First-principles data

compound	space group	case	measured	functional	cell volume per atom [A^3/atom]
C24H15F6O8PS8	P-1	-	-	rVV10	11.2
wurtzite-derived Mg2PN3	-	uniaxially strained by -1.2% along [010]	unstrained Mg2PN3 (Cmc21): volume = 10.87 Å³/atom (diffraction)	DFT-HSE06	10.7
cubic BaNbO3	-	(110) biaxial strain, ε = +1%	unstrained BaNbO3 (Pm-3m): volume = 13.18 Å³/atom (diffraction)	DFT-PBEsol	13.7
fcc Ar	-	-	-	HSE06+D3	43.1
KAsSn2O6	Amm2	at 6 GPa	-	DFT-r2SCAN	12.9
In5AlP5Sb	Pmm2	+2% uniaxial strain along [100]	-	MACE-MPA-0 (machine-learned potential)	27.1
Sc8Fe3RuPd4	I4/mmm	uniaxially strained by +1% along [001]	-	DFT-PBEsol	16.1
Al4GaNP4	Imm2	-	-	GFN1-xTB (tight binding)	19.7